Computed values

When Y4Bi4AuRhSn6O28 [P1] is calculated with r2SCANh, the calculated band gap with SOC is 1.13 eV and the ρ is 7.68 g/cm^3.
We ran PBE0 on CaLaBiO2F4 [P3m1] and found that its calculated bandgap is 5.80 eV.
When Pb2HfO6 [#136] is calculated with r2SCAN+rVV10, the E_form is -1.93 eV atom⁻¹.
We ran HSE06 on Sb3SeBr7 [#156] and found that its calculated bandgap is 2.36 eV.
When the (110) surface of HfTa2Ga4 [I4/mmm] is calculated with r2SCAN, the surface formation energy is 1.89 J/m2.
We ran r2SCAN on Co15CuB16 [#6] (NSP calculation) and found that its V/N is 7.6 Å^3/atom.
When Ba2ThAs2Se [P-3m1] is calculated with r2SCAN+rVV10, the magnetization M is 0.00 μ_B/atom.
When HfTiSe3S [#6] is calculated with HSE06, the E_form is -1.44 eV atom⁻¹.
When Cs2Sr3Ti4O11F2 [#38] is calculated with HSE06, the calculated bandgap is 3.38 eV.
When Cs4BaCl6 [#167] is calculated with r2SCAN, the G-modulus is 6 GPa and the Young modulus is 17 GPa.
We ran r2SCAN on CaYO2 [R-3m] and found that its G-modulus is 90 GPa and its Young modulus is 222 GPa.
We ran r2SCAN on the (103) surface of Ba2Cd3O5 [Immm] and found that its surface formation energy is 0.68 J/m2.
We ran r2SCAN+rVV10 on LiTlBa2Mg4Cr2O8(PO4)4 [R3] and found that its ρ is 4.27 g/cm^3, its ΔE vs. competing phases is 60 meV per atom and its E_coh is 5.35 eV atom⁻¹.
We ran r2SCAN on a (107) slab of Cd2Pb3Bi [#141] and found that its surface formation energy is 0.32 J/m2.
When KPb2BiSe2S2 [R-3m] is calculated with r2SCAN+rVV10, the bulk modulus K is 44 GPa.
When Ni4MnO6 [C2/m] is calculated with r2SCAN+U, the ρ is 6.04 g/cm^3.
We ran r2SCAN+rVV10 on Li2In4GaAlSb4Te4 [P-42m] and found that its ρ is 5.07 g/cm^3, its ΔE vs. competing phases is 27 meV per atom and its E_coh is 3.08 eV atom⁻¹.
We ran r2SCAN on the (301) surface of BiCu3Al4O12 [Im-3] (remark: may be polar) and found that its surface formation energy is 1.48 J/m2.
When Ba3Bi2O8 [R-3m] is calculated with r2SCAN, the E_form is -1.92 eV atom⁻¹.
When FeCo3B4 [#6] is calculated with r2SCAN (remark: the magnetic order is undecided), the magnetization M is 0.13 μ_B/atom.
When a Si dopant on a P site in BPH [#8] is calculated with a hydrogen-like model (on r2SCAN+rVV10's band mass) (remark: a hydrogen-like estimate), the acceptor CTL w.r.t. VBM is 0.20 eV and the deepest defect level measured from the nearest band edge is 0.20 eV.
As measured, InP (zincblende, F-43m) has a band gap of 1.42 eV. When indium(III) phosphide [#136] is calculated with HSE06 with spin-orbit coupling, the calculated bandgap is 1.52 eV.
We ran r2SCANh on In15Mo8SbO48 [#35] and found that its E_form is -1.88 eV atom⁻¹.
When B in an interstitial position in MgPt5Zn2 [#139] is calculated with r2SCAN, the binding energy of an extra boron atom to the host lattice is 0.14 eV, the effective volume of one added boron atom is 12.3 Å^3 and the net cell magnetic moment change ΔM for one added B atom is 0.00 Bohr magnetons.